Task: estimate the SCAN result for K2Mg2Si2O7 (P-31m) (at 3 GPa).
Answer: calculated direct gap E_g,dir 6.300 eV

Q: What does AM05 give for indium tin fluoride (InSnF5) (Immm) ((001) plane strained biaxially by +1.5%)?
A: The calculated direct gap E_g,dir is 2.354 eV.

Q: What does vdW-DF-cx give for MoCr5 (C2/m)?
A: The average DOS within approximately ±0.2 eV of the Fermi level is 0.701 states/eV per atom.

Task: estimate the r²SCAN+D3(BJ) result for ordered Hf0.25Zr0.75N (Pm-3m).
Answer: V/N 11.8 A^3/atom

Q: What does rVV10 give for As2Se3 (P-3m1) ((0001) biaxial strain, ε_∥ = +2.4%, ε_⊥ = 0) (remark: without LO-TO splitting)?
A: The highest optical phonon frequency at Γ is 221 cm⁻¹.

Q: What does MACE-MPA-0 (machine-learned potential) give for MnPt2 (Immm) (remark: not the ground state)?
A: The softest optical mode frequency at q = 0 (negative if unstable) is 80.60 cm⁻¹.

Q: What does r²SCAN give for ordered InP0.25As0.25Sb0.5 (Pmm2) ((001) plane strained biaxially by +0.5%)?
A: The V/N is 31.1 A^3/atom.

Task: estimate the PET-MAD-S 1.6 (machine-learned potential) result for Cu3PS4 (Pmn21) (+1.6% biaxial strain in the (001) plane).
Answer: V/N 17.6 A^3/atom
When unstrained Cu3PS4 (Pmn21) is measured, the volume is 17.52 Å³/atom (diffraction).

Task: estimate the r²SCAN result for Hf2IrNi3 (R-3m).
Answer: average DOS within approximately ±0.2 eV of the Fermi level 0.725 states/eV per atom, bulk resistivity × MFP, directional mean 12.92 10⁻¹⁶ Ω m², in-plane ρλ product 13.04 10⁻¹⁶ Ω m² and ρλ product along [001] 12.69 10⁻¹⁶ Ω m²

Task: estimate the MACE-MPA-0 (machine-learned potential) result for Li7O2I3 (I4/mmm) (remark: without LO-TO splitting).
Answer: highest optical phonon frequency at Γ 568 cm⁻¹

Q: What does rigid-ion Morse (force field) give for rock-salt ZnO (Fm-3m) (uniaxial strain ∥ [001]: -0.5%)?
A: The softest optical mode frequency at q = 0 (negative if unstable) is 325.4 cm⁻¹.

Task: estimate the r²SCAN result for orthorhombic LaScO3 (Pnma) (+1.2% uniaxial strain along [010]).
Answer: maximum first-shell bond length around scandium 2.129 angstrom and mean ε_trans -0.329 %

Q: What does r²SCAN give for ScPt2Cu intermetallic (I4/mmm)?
A: The formation enthalpy is -0.93 eV/atom.

Task: estimate the r²SCAN result for GaAl4P2N3 (C2).
Answer: lattice parameter a 10.60 angstrom, b-axis lattice constant 4.804 angstrom, c 7.589 angstrom, crystal density 3.378 g/cm^3, mean nearest-neighbour (NN) spacing 2.005 angstrom and lattice parameter β (conventional cell) 134.2 deg

Task: estimate the MACE-MPA-0 (machine-learned potential) result for KInSTe (Cc) (cell parameters taken from AgInSTe) (remark: without LO-TO splitting).
Answer: highest optical phonon frequency at Γ 318 cm⁻¹

Q: What does PBEsol give for K5H4F (R-3m)?
A: The calculated direct gap E_g,dir is 3.497 eV.

Q: What does optB88-vdW give for HfZrS2Te2 (P3m1)?
A: The V/N is 27.5 A^3/atom.

Task: estimate the r²SCAN result for rubidium indium iodide (RbIn4I5) (I4/m) ((001) plane strained biaxially by +0.75%).
Answer: V/N 44.7 A^3/atom

Q: What does MS1 give for In2SnSi3O11 (P1)?
A: The calculated direct gap E_g,dir is 2.796 eV.

Task: estimate the PET-MAD-S 1.6 (machine-learned potential) result for W2Rh2CuAl3 intermetallic (P4mm).
Answer: formation enthalpy -0.11 eV/atom

Task: estimate the PET-OMat-S (machine-learned potential) result for Bi2ScAlO6 (R-3).
Answer: V/N 12.5 A^3/atom

Q: What does HSE06 give for thallium cadmium chloride (Tl3Cd2Cl7) (I4/mmm)?
A: The calculated band gap is 3.72 eV.

Task: estimate the MACE-MPA-0+D3(BJ) (machine-learned potential) result for AcAgOSe (P4/nmm).
Answer: V/N 20.0 A^3/atom

Q: What does r²SCAN+SOC give for ZrNbSiC (P-6m2) (on the lattice of ZrNbAlC)?
A: The average DOS within approximately ±0.2 eV of the Fermi level is 0.473 states/eV per atom.